Ag2LaZn3 in P6/mmm
functional: MS2
density of states within about 0.2 eV of the Fermi level: 0.504 states/eV per atom

Ti2RhPtGa2 in P-6m2
functional: OFR2
density of states within about 0.2 eV of the Fermi level: 0.600 states/eV per atom

CoNi3 in R-3m, +1.6% isotropic strain within the (0001) plane
functional: DFT (PBEsol)
density of states within about 0.2 eV of the Fermi level: 1.284 states/eV per atom
mean Fermi velocity: 2.840 10⁵ m/s
spin polarisation near the Fermi level: -73.86 %
largest spin moment on one atom: 1.727 μB
energy relative to the unstrained cell: 8.243 meV/atom
mean in-plane stress, positive in tension: 7.525 GPa
experimental value: unstrained CoNi3 (alloy, Fm-3m): ordered moment = 1.9 μB (for Co, neutron diffuse scattering)

SrPd2As2 in I4/mmm
functional: DFT (LDA)
density of states within about 0.2 eV of the Fermi level: 0.396 states/eV per atom